Calculated properties

formula & symmetry & theory & κ$_{l}$,avg (300 K) [W m⁻¹ K⁻¹] & κ$_{L}$ (⊥ c, 300 K) [W m⁻¹ K⁻¹] & c-axis component of the lattice thermal conductivity tensor at 300 K [W m⁻¹ K⁻¹] & mean phonon thermal conductivity κ$_{ph}$ at 300 K, excluding phonon-isotope scattering [W m⁻¹ K⁻¹] & experiment \\
\hline
tetragonal lanthanum orthovanadate & I4$_{1}$/amd, tetragonal & r²SCAN & 8.113 & 7.240 & 9.858 & 8.120 & - \\
wurtzite boron monophosphide & P6$_{3}$mc, hexagonal & PBEsol & 433.3 & 460.7 & 378.5 & 472.7 & BP (F-43m): thermal conductivity 540 W/(m K), thermal conductivity 350 W/(m K) (300 K); BP (zincblende, F-43m): thermal conductivity 4.6 W/(cm K) \\